Computed values

We ran PET-MAD-S 1.6 (machine-learned potential) on hexagonal Rh<sub>2</sub>Sn<sub>3</sub> (P6<sub>3</sub>/mmc) and found that its enthalpy of formation is -0.40 eV/atom.
When neutral Mg in an interstitial position (Mg<sub>i</sub>) in cubic Ti<sub>6</sub>Rh<sub>7</sub>Al<sub>16</sub> (Fm-3m) (supercell of 29 atoms) is calculated with GGA-PBEsol, the electronic density of states near the Fermi level (within about 0.4 eV) is 0.505 states/eV per atom.
When tetragonal Ti<sub>3</sub>Au<sub>5</sub> (P4/mmm) is calculated with GGA-PBEsol, the average volume per atom is 16.5 Å^3/atom.
We ran GGA-PBEsol on Mo substituting for Fe (next to 8 Fe) in Mn7Fe9 (Pm-3m) (1 in 18) and found that its electronic density of states near the Fermi level (within about 0.4 eV) is 1.270 states/eV per atom, its spin polarization near the Fermi level is 54.09 %, its total spin magnetic moment of the cell is 49 Bohr magnetons and its largest on-site spin moment is 2.234 Bohr magnetons.
When neutral vanadium on the Si site (site 6 of 6) in rhombohedral V<sub>2</sub>Co<sub>3</sub>NiSi<sub>6</sub> (R3m) (supercell of 36 atoms) is calculated with BEEF-vdW, the electronic density of states near the Fermi level (within about 0.4 eV) is 0.563 states/eV per atom.
When the (10-10) surface of SnSiGe2 (P-3m1) (7.1 Å film, hydrogen-capped) is calculated with r2SCAN+SOC, the theoretical VBM–CBM gap is 0.86 eV.
When the (010) surface plane of orthorhombic Cs<sub>2</sub>TlAs (Amm2) (8.4 Å thick) is calculated with HSE, the theoretical VBM–CBM gap is 0.36 eV.
We ran GGA-PBEsol on rhombohedral La<sub>4</sub>Cu<sub>4</sub>S<sub>7</sub>O (R3m) and found that its enthalpy of formation is -1.41 eV/atom.
When a Hf substitutional on Bi (Hf<sub>Bi</sub>) in rhombohedral LiBiO<sub>3</sub> (lithium bismuthate) (R3c) (1 in every 8 substituted) is calculated with GGA-PBEsol, the energy of substitution is -6.19 eV.
We ran PET-MAD-S 1.6 (machine-learned potential) on orthorhombic LuB<sub>2</sub>C (Pbam) and found that its enthalpy of formation is -0.67 eV/atom.
We ran TM on orthorhombic Al<sub>5</sub>N<sub>3</sub>O<sub>3</sub> (Pmm2) and found that its theoretical widest band gap in the vicinity of the Fermi level is 3.446 eV and its theoretical electronic gap between occupied and empty levels is 3.446 eV.
When orthorhombic W<sub>3</sub>SiO<sub>8</sub> (C222) is calculated with rev-vdW-DF2 (remark: doubtful: it includes the strain energy of another functional's geometry), the WO<sub>2</sub>–SiO<sub>2</sub> mixing energy (I41/amd endmembers as reference) is 77.55 meV per atom.
When monoclinic La<sub>4</sub>AlSbSe<sub>2</sub> (P2/m) is calculated with MACE-MPA-0 (machine-learned potential), the average volume per atom is 31.3 Å^3/atom.
When KRbCd2Ir2Cl12 (C2) is calculated with PET-OMAD-S (machine-learned potential), the shear sound speed (polycrystalline) is 1.365 km s⁻¹ and the Debye temperature from elastic wave velocities is 149.3 K.
When the (001) surface of Fe (Fm-3m) (6.8 Å film) is calculated with r²SCAN (remark: doubtful), the magnetic moment is 2.76 μB per atom.
We ran rVV10 on a sheet of W3Mo2S6Se4 (Cm) (2 layers) and found that its ionization potential (IP) is 5.33 eV.
When rhombohedral LuOBr (lutetium oxybromide) (R-3m) is calculated with DFT-LDA, the theoretical smallest valence-to-conduction band gap at the same k-point is 3.740 eV.
We ran r²SCAN on the (001) surface of Zr2Ti3C5 (Immm) (7.9 Å film) and found that its electronic density of states near the Fermi level (within about 0.2 eV) is 0.294 states/eV per atom.
We ran HSE on orthorhombic SrScAgTe<sub>3</sub> (Cmcm) and found that its energy at which optical absorption first reaches 10 per micrometre is 2.206 eV, its optical reflectance for 589 nm light is 32.52 %, its RI at 589 nm is 3.617, its optical constant k at λ = 589 nm is 0.354, its RI at 193 nm is 1.850 and its optical constant k at λ = 193 nm is 1.927.
When the (100) surface plane of tetragonal TaAsO<sub>5</sub> (P4/n) (6.6 Å thick) is calculated with GGA-PBEsol, the theoretical VBM–CBM gap is 2.68 eV.
We ran r²SCAN on the (100) surface plane of tetragonal VRh<sub>2</sub>Ga (I4/mmm) (7.8 Å thick) and found that its electronic density of states near the Fermi level (within about 0.2 eV) is 0.677 states/eV per atom, its spin polarization near the Fermi level is 9.47 % and its largest on-site spin moment is 1.964 Bohr magnetons.
We ran rVV10 on a two-dimensional crystal of monoclinic BiRhBr<sub>6</sub> (C2) (1-layer slab) and found that its electron affinity χ is 4.99 eV.
When a neutral Ca-on-Pd antisite in Ca2RhPdN (P4/mmm) (40-atom cell) is calculated with GGA-PBEsol (remark: doubtful: the average over energy may be far from the value at the Fermi level itself, and can even change the other way), the electronic density of states near the Fermi level (within about 0.4 eV) is 0.422 states/eV per atom.
When Sc3MnN (R-3c) is calculated with WC, the magnetic moment is 0.59 μB per atom.
We ran GGA-PBEsol on the (010) surface plane of orthorhombic Ge<sub>3</sub>O<sub>4</sub> (Pbam) (20.9 Å thick) and found that its electron affinity χ is 4.11 eV.
We ran GGA-PBEsol on orthorhombic LiCaBi (Pnma) and found that its unit-cell parameter a is 7.695 Å, its cell parameter along the b axis is 4.687 Å, its unit-cell parameter c is 8.399 Å, its D<sub>calc</sub> is 5.613 g/cm3, its average nearest-neighbour interatomic distance is 2.956 Å and its closest atom–atom distance is 2.820 Å. As measured, it has a = 7.729, b = 4.713, c = 8.422 Å (on the paper's own axes).
When the (100) surface of Nb5In2 (C2/m) (9.9 Å film) is calculated with GAM (remark: doubtful: it includes the strain energy of another functional's geometry), the specific surface energy is 2.42 J/m2.
When a (001) film of CrAl12 (about 8 Å thick, with Ga for the outermost Al) is calculated with r²SCAN (remark: doubtful), the magnetic moment is 0.13 μB per atom.
When the (100) surface plane of tetragonal Ag<sub>2</sub>Al (P4/nmm) (4.3 Å thick) is calculated with WC (remark: doubtful: it includes the strain energy of another functional's geometry), the specific surface energy is 1.12 J/m2.
We ran HSE06+D3(BJ) on Br substituting for Te (next to 2 Sb and 1 Sc) in ScSbSe2Te (P1) (1 in 6) and found that its theoretical widest band gap in the vicinity of the Fermi level is 0.501 eV and its theoretical electronic gap between occupied and empty levels is 0.000 eV.
When P substituting for Se (3-fold site) in In3Se4 (R-3m) (1 in 16) is calculated with DFT-LDA (remark: doubtful: it includes the strain energy of another functional's geometry), the energy of substitution is 1.38 eV.
We ran MACE-MPA-0 (machine-learned potential) on orthorhombic Mn<sub>3</sub>Ir<sub>2</sub>Pt<sub>10</sub>Ga (Pmm2) (far configuration) and found that its defect pairing energy (negative when pairing is favourable) is 0.044 eV.